## Os1 P1 S1 (No. 14)
r2SCAN results
average volume per atom: 15.2 A^3/atom

## Na1 S2 Th1 (No. 166)
r2SCAN results
average volume per atom: 23.9 A^3/atom

## Au1 Ge1 Sc1 Te3 (No. 8), no spin
r2SCAN+rVV10 results
average volume per atom: 28.1 A^3/atom

## Ga3 S4 (No. 58)
r2SCAN results
average volume per atom: 22.3 A^3/atom

## Ti2O3(TeO3) (P21)
r2SCAN+D4 results
average volume per atom: 12.1 A^3/atom

## B1 Ir1 Pt1 (No. 164)
r2SCAN+rVV10 results
average volume per atom: 12.1 A^3/atom

## Ba1 Pt1 Se1 (No. 63)
HSE06 results
average volume per atom: 29.0 A^3/atom

## Lu1 O8 S2 Tl1 (No. 148)
r2SCAN+rVV10 results
average volume per atom: 14.3 A^3/atom

## Ge8 Rh3 Ru3 (No. 82)
r2SCAN results
average volume per atom: 15.8 A^3/atom

## Ba1 Cu2 (No. 164)
r2SCAN results
average volume per atom: 32.1 A^3/atom

## Au1 Na1 (No. 221)
r2SCAN results
average volume per atom: 20.8 A^3/atom

## Li1 Po1 (No. 187)
r2SCAN+rVV10 results
average volume per atom: 27.6 A^3/atom

## Cu2 O1 (No. 227)
HSE06 results
average volume per atom: 25.1 A^3/atom
experimental value: Cu2 O1 (Pn-3m): volume 12.97 Å³/atom (diffraction)

## As2 Ba1 Cu2 (No. 164)
r2SCAN results
average volume per atom: 22.1 A^3/atom

## Ni2 O6 Sc1 Y1 (No. 146)
r2SCAN results
average volume per atom: 10.4 A^3/atom

## Ca7 Ge1 Ni1 (No. 187)
PBEsol results
average volume per atom: 35.2 A^3/atom